According to SCAN+rVV10, ZnMgSe2 (No. 115) (at 1 gigapascals) has an atomic volume of 23.7 Å3/atom. At the PET-OMat-S (machine-learned potential) level, Al4PAs2Sb (No. 121) shows a bulk elastic modulus of 65 GPa. According to PBEsol0, PtGeTe (No. 198) has an atomic volume of 19.9 Å3/atom. At the HSE06 level, palmierite-type Nb2Ba3O8 (No. 166) ((0001) plane strained biaxially by -2.4%) shows a computed E_g of 6.20 eV. At the r2SCAN level, SnInSb (No. 156) shows an atomic volume of 29.3 Å3/atom. According to Stillinger-Weber (force field), Hg3ZnS2Se2 (No. 5) has a polycrystalline shear wave velocity of 1.804 km/s and a θ_D from the mean sound velocity of 205.5 K. According to LDA, Ag2ZnSnTe4 (I-4) (+1.5% biaxial strain in the (001) plane) has an atomic volume of 30.9 Å3/atom. At the r2SCAN level, LaSO (Cmce) (remark: without LO-TO splitting) shows a highest phonon wavenumber at q = 0 (without LO–TO splitting) of 503 cm^-1. Experimentally, it has a highest zone-centre phonon of 498 cm⁻¹ (powder, Raman). According to PBEsol, delafossite CuYO2 (No. 166) ((11-20) plane strained biaxially by -1%) (remark: without LO-TO splitting) has a highest phonon wavenumber at q = 0 (without LO–TO splitting) of 691 cm^-1. According to AM05, NaLa2TaSO5 (Pc) (remark: doubtful: it includes the strain energy of another functional's geometry) has a formation energy per atom of -2.87 eV/atom. According to vdW-DF3-opt1, W2RuIr (I4/mmm) has a density of electronic states g(E) within roughly 0.2 eV on either side of the Fermi level of 0.769 states/eV per atom and an average band velocity magnitude at E_F of 5.997 10⁵ m/s. At the PBEsol level, Ga2Pt2ScSr (No. 164) shows a single-crystal elastic constant C33 of 98.41 GPa, a single-crystal elastic constant C44 of 21.20 GPa, an unscreened plasma energy averaged over polarisation directions of 4.645 eV, a basal-plane Drude plasma energy ħω_p of 5.328 eV, an ω_p ∥ c of 2.820 eV and a direction-averaged ρλ of 13.31 10⁻¹⁶ Ω m². At the PBEsol level, Ag2CaS2 (No. 141) shows a single-crystal elastic constant C33 of 135.2 GPa, a single-crystal elastic constant C44 of 15.81 GPa, an isotropic Poisson ratio (VRH) of 0.328, a longitudinal sound velocity v_l (polycrystalline) of 3.893 km/s, a polycrystalline shear wave velocity of 1.968 km/s and a θ_D from the mean sound velocity of 239.2 K. At the PBEsol level, KMgPCl6 (P312) (remark: without LO-TO splitting) shows a highest phonon wavenumber at q = 0 (without LO–TO splitting) of 371 cm^-1. According to r2SCAN+D3(BJ), SnZrS2Te2 (No. 156) (-1.5% strain applied along the [11-20] axis) (remark: without LO-TO splitting) has a highest phonon wavenumber at q = 0 (without LO–TO splitting) of 306 cm^-1. According to PBEsol, B2Al2N3As (Pmm2) (remark: without LO-TO splitting) has a highest phonon wavenumber at q = 0 (without LO–TO splitting) of 892 cm^-1. According to rev-vdW-DF2, cesium tin chloride (No. 62) has an atomic volume of 32.7 Å3/atom. Experiment gives CsSnCl3 (Pm-3m) a volume of 33.35 Å³/atom (diffraction). According to PET-OMAD-S+D3(BJ) (machine-learned potential), CuAu-ordered CuGaS2 (P-4m2) has a single-crystal elastic constant C44 of 47.90 GPa, an isotropic Poisson ratio (VRH) of 0.339, a longitudinal sound velocity v_l (polycrystalline) of 5.415 km/s, a polycrystalline shear wave velocity of 2.673 km/s and a θ_D from the mean sound velocity of 342.7 K. Experimentally, CuGaS2 (I-42d) has a Debye temperature of 356 K (single crystal). According to r2SCAN, PtRh2Zn (Cmmm) has an atomic volume of 14.0 Å3/atom. According to PBEsol, NbSrO3 (No. 140) has a formation energy per atom of -2.93 eV/atom. At the HSE06 level, MnCd2Se3 (No. 186) (using the Cd2MnS3 cell parameters) shows a max. atomic spin moment m_s of 4.478 μ_B. According to HSE06, CsO2F2 (No. 12) (remark: doubtful: it relaxed to a cell whose proportions differ from the given one's by over 8%) has a formation energy per atom of -0.77 eV/atom. At the r2SCAN level, Al3Sr2Ge (No. 25) shows a density of electronic states g(E) within roughly 0.2 eV on either side of the Fermi level of 0.314 states/eV per atom, an unscreened plasma energy averaged over polarisation directions of 2.989 eV and a direction-averaged ρλ of 31.39 10⁻¹⁶ Ω m². According to r2SCAN, Hg2Cd3S2Te3 (No. 44) has a computed lowest direct band-gap energy E_dir of 0.230 eV. According to WC, In2ZnLaCd (No. 107) has an atomic volume of 23.5 Å3/atom. According to HSE12s, MoGeO2 (No. 166) has an average band velocity magnitude at E_F of 7.298 10⁵ m/s. According to HISS, PdTi8 (No. 139) has an atomic volume of 16.6 Å3/atom. At the MACE-MPA-0 (machine-learned potential) level, Ba5Au2O8 (I4/mmm) shows an isotropic shear modulus μ (Hill approximation) of 22.75 GPa, an E_VRH of 61.57 GPa, a single-crystal elastic constant C11 of 100.6 GPa, a single-crystal elastic constant C12 of 92.16 GPa, a single-crystal elastic constant C13 of 28.55 GPa and a single-crystal elastic constant C33 of 133.4 GPa. At the LDA level, rhombohedral potassium niobate (No. 160) (+4.5% strain applied along the [11-20] axis) shows an atomic volume of 12.7 Å3/atom. Experiment gives unstrained KNbO3 (P4mm) a volume of 12.98 Å³/atom (diffraction). At the r2SCAN0 level, PbSn2Ca3Se6 (No. 12) shows an atomic volume of 27.1 Å3/atom. According to HSE06+BSE, AcCsF4 (No. 123) (+1% strain applied along the [001] axis) has a refractive index at 589 nm including excitonic effects of 1.602. According to LDA, Sc3Sb2S (No. 164) has an atomic volume of 21.1 Å3/atom.